DFT results

According to PBEsol, aluminum nitride (+1% biaxial strain in the (0001) plane) has a cell length a of 3.146 angstrom, a lattice constant c of 4.958 angstrom, a theoretical density of 3.203 g/cm^3, a mean nearest-neighbour (NN) spacing of 1.904 angstrom, a distance from aluminum to the closest atom in its first coordination shell of 1.904 angstrom and a maximum first-shell bond length around aluminum of 1.908 angstrom. As measured, unstrained AlN (P63mc) has a = 3.111, c = 4.978 Å. As measured, unstrained AlN (hexagonal, P63mc) has a density of 3.26 g/cm³ (theoretical).
According to PBEsol, gold (at 6 GPa) has a cell length a of 4.040 angstrom, a theoretical density of 19.84 g/cm^3, a mean nearest-neighbour (NN) spacing of 2.857 angstrom, a distance from gold to the closest atom in its first coordination shell of 2.857 angstrom, a maximum first-shell bond length around gold of 2.857 angstrom and a ΔV/V of -3.061 %. When Au (face-centered cubic, Fm-3m) at ambient pressure is measured, a = 4.07 Å (293 K, printed as angstrom, possibly old kX scale). When Au (native gold, Fm-3m) at ambient pressure is measured, the density is 19.3 g/cm³.
At the PBEsol level, B27 titanium monosilicide shows a cell length a of 6.455 angstrom, a b of 3.621 angstrom, a lattice constant c of 4.964 angstrom, a theoretical density of 4.348 g/cm^3 and a mean nearest-neighbour (NN) spacing of 2.468 angstrom. As measured, it has a = 6.55, b = 3.64, c = 4.99 Å (published cell of synthetic TiSi, on the paper's own axes) and a density of 4.24 g/cm³ (yeite, FeB type, single crystal, calculated from EBSD cell and empirical formula).
At the PBEsol level, NiAl2 (P-3m1) shows a cell length a of 2.779 angstrom, a lattice constant c of 6.055 angstrom, a theoretical density of 4.619 g/cm^3 and a mean nearest-neighbour (NN) spacing of 2.451 angstrom.
According to PBEsol, rhombohedral YOF (R-3m) (at 5 GPa) has a cell length a of 3.725 angstrom, a lattice constant c of 18.51 angstrom, a theoretical density of 5.551 g/cm^3, a mean nearest-neighbour (NN) spacing of 2.268 angstrom, a distance from oxygen to the closest atom in its first coordination shell of 2.219 angstrom and a maximum first-shell bond length around oxygen of 2.233 angstrom. Experimentally, YOF (R-3m) at ambient pressure has a = 3.797, c = 18.89 Å (powder, X-ray diffraction). Experimentally, YOF (rhombohedral, R-3m) at ambient pressure has a density of 5.23 g/cm³ (powder, X-ray density, X-ray diffraction).
At the PBEsol level, half-Heusler ScPdSb (F-43m) (at 1.5 GPa) shows a cell length a of 6.267 angstrom, a theoretical density of 7.371 g/cm^3, a mean nearest-neighbour (NN) spacing of 2.714 angstrom, a distance from scandium to the closest atom in its first coordination shell of 2.714 angstrom, a maximum first-shell bond length around scandium of 2.714 angstrom and a ΔV/V of -1.285 %.
According to PBEsol, hexagonal close-packed lutetium (at 4 GPa) has a cell length a of 3.366 angstrom, a lattice constant c of 5.226 angstrom, a theoretical density of 11.33 g/cm^3, a mean nearest-neighbour (NN) spacing of 3.256 angstrom, a distance from lutetium to the closest atom in its first coordination shell of 3.256 angstrom and a maximum first-shell bond length around lutetium of 3.366 angstrom. Experimentally, Lu (hcp, P63/mmc) at ambient pressure has a density of 9.85 g/cm³ (293 K). Experimentally, Lu (hexagonal, P63/mmc) at ambient pressure has a = 3.505, c = 5.553 Å.
At the PBEsol level, rhombohedral lanthanum aluminate (at 2 GPa) shows a cell length a of 5.341 angstrom, a lattice constant c of 13.02 angstrom, a theoretical density of 6.625 g/cm^3, a mean nearest-neighbour (NN) spacing of 2.013 angstrom, a distance from aluminum to the closest atom in its first coordination shell of 1.894 angstrom and a maximum first-shell bond length around aluminum of 1.894 angstrom. When LaAlO3 (perovskite, R-3c) at ambient pressure is measured, a = 3.793 Å (pseudocubic lattice parameter). When LaAlO3 (rhombohedral perovskite, R-3c) at ambient pressure is measured, the density is 6.51 g/cm³.
According to PBEsol, tetragonal lithium zinc thiophosphate (I-4, No. 82) has a cell length a of 5.723 angstrom, a lattice constant c of 8.891 angstrom, a theoretical density of 2.640 g/cm^3, a mean nearest-neighbour (NN) spacing of 2.143 angstrom, a distance from sulfur to the closest atom in its first coordination shell of 2.053 angstrom and a maximum first-shell bond length around sulfur of 2.415 angstrom. Experiment gives it a = 5.738, c = 8.914 Å (diffraction).
At the PBEsol level, ZrO2 (P42/nmc) (+3% biaxial strain in the (001) plane) shows a cell length a of 3.694 angstrom, a lattice constant c of 5.121 angstrom, a theoretical density of 5.854 g/cm^3, a mean nearest-neighbour (NN) spacing of 2.104 angstrom, a distance from oxygen to the closest atom in its first coordination shell of 2.104 angstrom and a maximum first-shell bond length around oxygen of 2.104 angstrom. When unstrained ZrO2 (tetragonal, P42/nmc) is measured, a = 5.11 Å (face-centred fluorite-type cell) and the density is 6045 kg/m³, or 6.045 g/cm³.
At the PBEsol level, aluminum arsenide (at 3 GPa) shows a cell length a of 5.609 angstrom, a theoretical density of 3.835 g/cm^3, a mean nearest-neighbour (NN) spacing of 2.429 angstrom, a distance from arsenic to the closest atom in its first coordination shell of 2.429 angstrom, a maximum first-shell bond length around arsenic of 2.429 angstrom and a ΔV/V of -3.752 %. Measurements on AlAs (zincblende, F-43m) at ambient pressure find a = 5.661 Å (298 K) and a density of 3.76 g/cm³.
At the r2SCAN level, rock-salt sodium bromide (Fm-3m, No. 225) (+3% biaxial strain in the (111) plane) shows a cell length a of 6.003 angstrom, a theoretical density of 3.165 g/cm^3, a mean nearest-neighbour (NN) spacing of 3.002 angstrom, a distance from sodium to the closest atom in its first coordination shell of 3.002 angstrom, a maximum first-shell bond length around sodium of 3.002 angstrom and a strain perpendicular to the (111) plane of -2.482 %. Measurements on unstrained NaBr (Fm-3m) find a = 5.973 Å (299 K, X-ray diffraction) and a density of 3.2 g/cm³ (single crystal, 293 K).
According to r2SCAN, GeSi3 (P3m1) has a cell length a of 3.866 angstrom, a lattice constant c of 6.392 angstrom, a theoretical density of 3.149 g/cm^3 and a mean nearest-neighbour (NN) spacing of 2.369 angstrom.
According to PBEsol, alpha-Sn (Fd-3m) (+1.2% biaxial strain in the (111) plane) has a cell length a of 6.574 angstrom, a theoretical density of 5.552 g/cm^3, a mean nearest-neighbour (NN) spacing of 2.838 angstrom, a distance from tin to the closest atom in its first coordination shell of 2.838 angstrom, a maximum first-shell bond length around tin of 2.850 angstrom and a strain perpendicular to the (111) plane of -0.878 %. When unstrained Sn (gray tin, Fd-3m) is measured, the density is 5.75 g/cm³. When unstrained Sn (α (gray tin, diamond cubic), Fd-3m) is measured, a = 6.489 Å (298 K).
According to PBEsol, cubic Pd2 Sn1 Y1 (Fm-3m, No. 225) has a cell length a of 6.694 angstrom, a theoretical density of 9.309 g/cm^3 and a mean nearest-neighbour (NN) spacing of 2.899 angstrom. When Pd2 Sn1 Y1 (Fm-3m) is measured, a = 6.719 Å (powder X-ray diffraction).
According to PBEsol, zinc selenide has a cell length a of 5.638 angstrom, a theoretical density of 5.350 g/cm^3, a mean nearest-neighbour (NN) spacing of 2.441 angstrom, a distance from selenium to the closest atom in its first coordination shell of 2.441 angstrom and a maximum first-shell bond length around selenium of 2.441 angstrom. When ZnSe (F-43m) is measured, a = 5.671 Å (300 K) and the density is 5.27 g/cm³ (300 K).